Calculated properties

1. Hg₂Cd₄S₅Se [Cm], Te on the S site (TeS) (site 1 of 5), sublattice concentration 1/15: PBEsol substitutional energy 0.61 eV
2. BaSrMn2O6 [P63/mmc], neutral Mn vacancy, 40-atom cell: PBEsol (remark: not the ground state) average outward displacement of the defect's nearest neighbors 0.137 Å, maximum displacement of a host atom from its unrelaxed position 0.338 Å
3. PbF₂ [Immm], O on the F site (OF), +1.6% equibiaxial strain parallel to (110), O doping level 6.25%: PBEsol total spin moment per cell 1 μ_B, largest single-site spin moment (m_max) 0.466 μ_B
4. GaP: PET-MAD-S 1.6 (machine-learned potential) mean atomic volume 20.2 Å3/atom; vs measured: volume = 20.24 Å³/atom (diffraction)
5. Ga₆TeSe₅ [Cm]: GLLB-SC theoretical VBM–CBM gap 1.56 eV
6. ordered Hf₀.₅Zr₀.₅O₂ [Pc]: PBEsol mixing energy relative to HfO₂ and ZrO₂ in the Pca21 structure 0.372 meV atom⁻¹
7. OsVTa₂ [Fm-3m], neutral vacant Ta site (Va_Ta), 32 atoms per supercell, pure elements as reference: PBE energy of formation 4.41 eV
8. InSc₃YN₅ [Imm2]: r2SCAN theoretical maximum gap around the Fermi energy 1.056 eV, theoretical energy of the lowest unoccupied state relative to the highest occupied state 1.056 eV
9. monoclinic ZrO2 [P21/c], (010) surface, 7.8 Å film: PBEsol ionisation energy 3.67 eV
10. WTaS₄ [P-6m2], Nb on the Ta site (NbTa), sublattice concentration 1/4: PET-OMat-S (machine-learned potential) (remark: doubtful: it includes the strain energy of another functional's geometry) substitutional energy 0.12 eV
11. CuTi2S4 [I41/amd]: PBE a-axis length 7.082 Å, lattice constant c 10.03 Å
12. cubic perovskite TiBaO₃: LDA mean atomic volume 12.3 Å3/atom; vs measured: volume = 12.86 Å³/atom (diffraction)
13. ordered Sn₀.₅Ge₀.₅S₀.₅Se₀.₅ [Pmc2₁], sheet, 1 ML: HSE06@PBE (remark: doubtful) ionisation energy 5.21 eV
14. PdSeS [P212121], neutral Se-on-S antisite, 24-atom cell, from the pure elements: optB88-vdW (remark: doubtful: it includes the strain energy of another functional's geometry) energy of formation 0.34 eV
15. Sb2SeTe2 [R3m], sheet, 2 layers: PBE+D3 (remark: doubtful) E_vac − E_CBM 4.09 eV
16. Zn₅MgS₃Te₃ [Pm], neutral vacant Te site (VTe) (site 2 of 3), periodic cell with 24 atoms: r2SCAN theoretical maximum gap around the Fermi energy 1.582 eV, theoretical energy of the lowest unoccupied state relative to the highest occupied state 1.582 eV
17. Mo₂WS₃Se₃ [Cm], sheet, 2L: LDA harmonic average of the effective mass of holes over crystal directions 1.079 mₑ
18. ordered Mg₀.₅Zn₀.₅Cl₂ [C2/m]: PBE+D3(BJ) mean atomic volume 21.6 Å3/atom
19. Al₂NP [P3m1]: vdW-DF-C09 theoretical VBM–CBM gap 0.00 eV
20. cubic SnMg₂, neutral vacant Mg site (VMg), periodic cell with 24 atoms: PBE near-Fermi-level density of states (DOS, window half-width ≈ 0.4 eV) 0.255 states/eV per atom
21. BiP [R3m], (11-20) surface, 12.2 Å film: PBE (remark: doubtful: it includes the strain energy of another functional's geometry) surface energy γ 0.39 J/m2
22. TiSiO₄ [Pmn2₁]: rigid-ion Morse (force field) (remark: without LO-TO splitting) ω_max(Γ) 956 1/cm
23. ordered In₀.₅Ga₀.₅P₀.₅As₀.₅ [Pmm2], Sn on the In site (SnIn), doped at 1 in 8, biaxially strained by -1% in the (001) plane (tetragonal {001}): PBE a-axis length 4.070 Å, lattice parameter b 4.097 Å, lattice constant c 5.978 Å, avg. dopant–NN distance (4 neighbors) 2.615 Å, relative variation of the volume per atom 0.682 %
24. Ge₅C (100) [I-4m2], 5.6 Å film with H-terminated surfaces: PBEsol E_vac − E_CBM 3.78 eV